DFT-r2SCAN gives MgOsO3 (space group R-3c) a calculated Eg of 0.00 eV.
DFT-PBE predicts that YB12 (yttrium dodecaboride) (space group Fm-3m) has an atomic volume of 8.1 Å3/atom. Measurements on it find a volume of 8.11 Å³/atom (diffraction).
DFT-PBEsol predicts that NbSiC2 (space group P3m1) has a formation energy from the elements of -0.01 eV/atom.
DFT-PBE predicts that Cu3Sn (space group P6_3/mmc) has a density of states N(E) averaged over approximately EF ± 0.2 eV of 0.246 states/eV per atom.
DFT-PBE gives AsP3Nb4O16 (space group P1) (remark: doubtful: it includes the strain energy of another functional's geometry) a formation energy from the elements of -2.07 eV/atom.
DFT-PBE predicts that a ReSTe(0 0 1) slab (space group F-43m) (d_slab = 15.1 Å) has a workfunction of 4.68 eV.
SevenNet-l3i5+D3(BJ) (machine-learned potential) predicts that the (110) surface of anatase TiO2 (space group I41/amd) (4.0 Å film) has an E_surf of 1.70 J/m². When TiO2 (anatase, I41/amd) is measured, the mean surface energy is 0.74 J/m² (anhydrous surface).
DFT-PBE gives ZrNi4As2 (space group P4_2/mnm) a density of states N(E) averaged over approximately EF ± 0.4 eV of 0.728 states/eV per atom.
MACE-MPA-0+D3(BJ) (machine-learned potential) gives Ca3MgSi2 (space group Pn-3m) a bulk modulus B0 of 44 GPa.
SevenNet-l3i5 (machine-learned potential) gives ordered Hg0.125Zn0.875Se (space group Pm) a Voigt–Reuss–Hill shear modulus of 19.32 GPa, a Hill Young's modulus EH of 51.79 GPa and a highest Γ-point phonon frequency of the simulation cell of 208.6 1/cm.
PBE0@PBE gives an α-cristobalite-like carbon dioxide(1 0 0) slab (d_slab = 9.9 Å) an electron affinity of 2.53 eV.
r2SCAN+D3(BJ) gives As substituting for S (site 4 of 4) in NbMoS4 (space group P-3m1) (12.5% As) (remark: doubtful) a density of states N(E) averaged over approximately EF ± 0.4 eV of 0.565 states/eV per atom.
DFT-PBEsol gives ScTiN2 (space group P3m1) a lattice parameter a of 3.058 angstrom and a length of lattice vector c of 15.02 angstrom.
rev-vdW-DF2 gives the (010) surface of LiInSe2 (space group Pna21) (4.2 Å film) a calculated lowest direct bandgap of 2.234 eV. Experiment gives bulk LiInSe2 (Pna21) a band gap of 2.85 eV.
DFT-PBE gives a baddeleyite-type TaNO(0 0 1) slab (d_slab = 5.2 Å) an electron affinity of 4.58 eV.
MACE-MPA-0 (machine-learned potential) gives InAlO3 (space group Cm) a bulk modulus B0 of 158 GPa.
RPBE gives the (1 0 0) surface plane of vanadium(IV) oxide(R) (d_slab = 4.5 Å) a workfunction of 5.24 eV. Experimentally, VO2 (P21/c) has a work function of 4.81 eV.
DFT-r2SCAN predicts that Al3BP4 (space group P-43m) (remark: doubtful: it includes the strain energy of another functional's geometry) has an excess enthalpy over a mechanical mixture of F-43m AlP and F-43m BP of 171.8 meV/atom.
rigid-ion Morse (force field) gives BaSrZrTiO6 (space group Pmmm) a Voigt–Reuss–Hill shear modulus of 95.28 GPa, a Hill Young's modulus EH of 241.3 GPa, a highest Γ-point phonon frequency of the simulation cell of 900.9 1/cm, a ν_VRH of 0.266, a polycrystalline longitudinal elastic wave velocity vl of 7.268 km/s and a shear sound speed (polycrystalline) of 4.102 km/s.
DFT-PBEsol predicts that a N dopant on a H site (N_H) in V2H (divanadium hydride) (space group I4_1/amd) (12.5% N-doped) has a density of states N(E) averaged over approximately EF ± 0.4 eV of 0.619 states/eV per atom.
HSE06@PBE predicts that a (100) thin film of NaHS (sodium bisulfide) (approximately 11 Å thick, indexed in the ordered unit cell, with Li on the outermost Na sites) has an electron affinity of 2.28 eV.
DFT-PBEsol predicts that Sc3Al2GaN6 (space group C2/m) has an atomic volume of 10.1 Å3/atom.
WC predicts that CaZrS3 (calcium zirconium sulfide) (space group R32) has an atomic volume of 23.2 Å3/atom.
DFT-r2SCAN predicts that C14 Laves phase Mg2Cu3Si has a density of states N(E) averaged over approximately EF ± 0.4 eV of 0.218 states/eV per atom.